First-principles data

r2SCAN meta-GGA predicts that chalcopyrite silver indium diselenide (I-42d) has a lattice constant a of 6.151 Å, a lattice parameter c of 11.87 Å, a density ρ of 5.627 g/cm3 and a mean NN distance of 2.621 Å. As measured, it has a = 6.102, c = 11.69 Å (chalcopyrite, 298 K) and a density of 5.81 g/cm³ (chalcopyrite, X-ray).

r2SCAN meta-GGA gives tetragonal yttrium orthovanadate (YVO4) (I4_1/amd) a lattice constant a of 7.131 Å, a lattice parameter c of 6.296 Å, a density ρ of 4.229 g/cm3, a mean NN distance of 1.810 Å, a smallest first-neighbour distance of vanadium of 1.711 Å and a longest V–X distance (X = first-shell neighbor) of 1.711 Å. As measured, YVO4 (I41/amd) has a = 7.1, c = 6.27 Å (X-ray diffraction) and a density of 4.22 g/cm³ (298 K).

r2SCAN meta-GGA gives orthorhombic iron diselenide (under biaxial strain of +3% in the (010) plane) a lattice constant a of 4.926 Å, a length of lattice vector b of 5.717 Å, a lattice parameter c of 3.690 Å, a density ρ of 6.832 g/cm3, a mean NN distance of 2.369 Å and a smallest first-neighbour distance of selenium of 2.369 Å. When FeSe2 (oP6, Pnnm) is measured, a = 4.8 Å (on the paper's own axes). When unstrained FeSe2 (ferroselite, Pnnm) is measured, the density is 7.134 g/cm³ (298 K, X-ray cell volume).

HSE06 hybrid DFT predicts that rhombohedral aluminum oxide (Al2O3) (R3m) has a lattice constant a of 3.002 Å, a lattice parameter c of 17.32 Å, a density ρ of 3.760 g/cm3, a mean NN distance of 1.863 Å, a smallest first-neighbour distance of oxygen of 1.733 Å and a longest O–X distance (X = first-shell neighbor) of 1.984 Å. Experiment gives Al2O3 (phase not stated) a density of 3.96 g/cm³ (whiskers).

r2SCAN meta-GGA predicts that tetragonal Ag2 In1 O4 (I4_1/a) has a lattice constant a of 5.778 Å, a lattice parameter c of 10.05 Å, a density ρ of 7.808 g/cm3, a mean NN distance of 2.086 Å and an average distance between In and its 8 nearest neighbours of 2.334 Å.

r2SCAN meta-GGA predicts that stannite CZGSe (I-42m) (under biaxial strain of +2% in the (001) plane) has a lattice constant a of 5.690 Å, a lattice parameter c of 10.92 Å, a density ρ of 5.457 g/cm3, a mean NN distance of 2.417 Å, a smallest first-neighbour distance of zinc of 2.499 Å and a longest Zn–X distance (X = first-shell neighbor) of 2.499 Å. Experimentally, unstrained Cu2ZnGeSe4 (I-42m) has a = 5.606 Å (reported as stannite, Cu/Zn disorder likely, X-ray diffraction). Experimentally, unstrained Cu2ZnGeSe4 (stannite, I-42m) has a density of 5.48 g/cm³ (pycnometry).

r2SCAN meta-GGA gives fluorite-type PtAl2 (Fm-3m) (-2.4% uniaxial strain along [111]) a lattice constant a of 5.891 Å, a density ρ of 8.096 g/cm3, a mean NN distance of 2.532 Å, a smallest first-neighbour distance of aluminum of 2.532 Å, a longest Al–X distance (X = first-shell neighbor) of 2.558 Å and a mean lateral strain ε_lat of 0.848 %. In experiments on unstrained PtAl2 (Fm-3m), a = 5.91 Å (diffraction). In experiments on unstrained PtAl2 (Fm-3m), the density is 7.963 g/cm³ (X-ray).

r2SCAN meta-GGA gives tetragonal Ga1 Ge1 Na1 O4 (I-4) a lattice constant a of 5.097 Å, a lattice parameter c of 7.690 Å, a density ρ of 3.813 g/cm3 and a mean NN distance of 1.856 Å.